Simulation summary

2H-SnS₂ (P3̄m1) (-0.8% biaxial strain in the (10-10) plane) was studied in HSE06+D3, where its theoretical VBM–CBM gap equals 2.4 eV. In the lab, unstrained SnS2 (P-3m1) shows a band gap of 2.29 eV (300 K, piezoreflectance).